Calculated properties

AgGaSe2 (R-3m, rhombohedral) / r²SCAN (remark: without LO-TO splitting) / highest zone-center phonon 209 cm-1 [observed: AgGaSe2 (I-42d): highest zone-centre phonon = 252 cm⁻¹ (by infrared spectroscopy)]